DFT results

ZrWO₄ (I4₁/amd) by HSE06 hybrid DFT → calculated least direct gap 2.74 eV, calculated band gap with spin-orbit coupling 2.64 eV
MnGeO₃ ilmenite by r2SCAN+U+rVV10 → magnetic moment 0.0 μB per atom
Ca₆PtAg₅ (Cmmm) by r2SCAN meta-GGA → magnetic moment 0.0 μB per atom
Ti₈N₅ (P4̄m2), pH: 3 by a Pourbaix diagram (r2SCAN, with tabulated energies of ions and oxides) → driving force to decompose in water at pH 3 and 0.3 V 2.20 eV per atom, share of its atoms other than O and H that dissolve or leave as gas at pH 3 and 0.3 V 38 %, volume of the solids with oxygen that it turns into at pH 3 and 0.3 V, over its own 1.7
Rb₁₆MgFe₁₅F₄₈ (Fmmm) by r2SCAN+U → calculated band gap 3.3 eV
orthorhombic Ni₄B₃, (311)-oriented surface, treated as non-magnetic by r2SCAN meta-GGA → work function 5.0 eV
Cd₃(AsO₄)₂ (P2₁/c) by G0W0 from r2SCAN (with r2SCAN's spin-orbit coupling added) → calculated least direct gap by G0W0 with spin-orbit coupling 4.38 eV, calculated excess of the least direct gap over the band gap by G0W0 with spin-orbit coupling 0.18 eV
YB6 (Pm-3m) by r2SCAN+rVV10 → surface energy of the lowest termination of the easiest face 1.63 J/m², work function of the lowest termination of the easiest face 4.24 eV
epsilon-Cu₃Sb by r2SCAN meta-GGA → density 8.88 g/cm³, energy above competing phases 101 meV/atom, cohesive energy 3.46 eV/atom, states at Fermi level 0.26 per eV per atom
Sr₃ZrSn₁₂O₁₆ (P1) by r2SCAN meta-GGA → density 5.60 g/cm³, energy above competing phases 200 meV/atom, cohesive energy 4.74 eV/atom
Sc2Mg3Tl3 (Pmmm) by r2SCAN meta-GGA → magnetic moment 0.0 μB per atom
Zr₃AsTe₃ (P6₃/m) by r2SCAN meta-GGA → formation energy -1.1 eV per atom
Ta₆₃WN₆₄ (Fmmm) by r2SCAN meta-GGA → volume 11 Å³ per atom
Sn₂(BF₄)F₃ (Pnma), (201)-oriented surface by r2SCAN+rVV10 → surface energy 0.2 J/m²
hexagonal ScRuSi by r2SCAN meta-GGA → shear modulus 108 GPa, Young's modulus 268 GPa
Y₄BS₃ (Cmmm) by r2SCAN+rVV10 → magnetic moment 0.0 μB per atom
scheelite-type YVO₄ (I4₁/a), point defect Brᵢ by r2SCAN meta-GGA (remark: with the framework broken) → binding energy of one added Br atom -5.74 eV
Ta₂GeB (P6₃/mmc) by r2SCAN meta-GGA → magnetic moment 0.0 μB per atom
scheelite-type BaMoO4 (I41/a) by r2SCAN meta-GGA → volume 17 Å³ per atom; vs experimental value: volume 16.67 Å³/atom (298 K, diffraction)
wurtzite MgS, (101̄0)-oriented surface by r2SCAN+rVV10 → ionization energy 6.6 eV
SrGa₂Ge₂O₈ (P2₁/c) by HSE06 hybrid DFT → formation energy -2.1 eV per atom
MgTa₂N₃ (P6₃/mcm), (112̄0)-oriented surface by r2SCAN meta-GGA → adsorption energy of O by r2SCAN -3.044 eV
MgVO₃ (P1̄), element: O by r2SCAN+U → energy of a vacancy of O in a face 3.75 eV
MgPbP₂ (I4̄2d) by r2SCAN+rVV10 → magnetic moment 0.0 μB per atom
Al₄SiC₄ (P6₃mc) by an optimally tuned hybrid (PBE-based) → calculated excess of the least direct gap over the band gap, by the optimally tuned hybrid 0.73 eV, tuned share of exact exchange at short range 26.1 %, spread of the Wannier function that it's tuned on 2.00 Å²
MnCo₂ (P3̄m1), double counting: fixed, kelvin: 600 by r2SCAN+DMFT at 600 K with a fixed double counting → magnetic ions' share of the states at the poorer edge of the gap by DMFT, taken as 0 if there is no gap or a wide band sets it 0.00 %
In₃GaO₆ (R3̄), point defect Pᵢ by the study of a defect (r2SCAN, against HSE06's band edges) → defect's formation energy in mid-gap, under the growth that favours it 0.52 eV, interstitial's formation energy in mid-gap, from its element -0.87 eV
scheelite-type PbWO4 (I41/a) by a search for surface states (r2SCAN) (remark: may differ on a face or cut of like energy) → calculated reach of empty surface states into the gap 0.00 eV, calculated reach of filled surface states into the gap 0.00 eV, calculated part of the gap that surface states fill 0.00 eV
TaWRe2 (Fm-3m) by r2SCAN meta-GGA → calculated band gap 0.0 eV
ferberite (FeWO₄) (P2/c) by HSE06 hybrid DFT → calculated least direct gap 2.06 eV, calculated band gap with spin-orbit coupling 2.05 eV
TaGa (Cmcm), (150)-oriented surface by r2SCAN meta-GGA → surface energy 2.1 J/m²
Mg₂RhCu₃ (R3̄m), (112̄6)-oriented surface by r2SCAN+rVV10 → surface energy 1.8 J/m²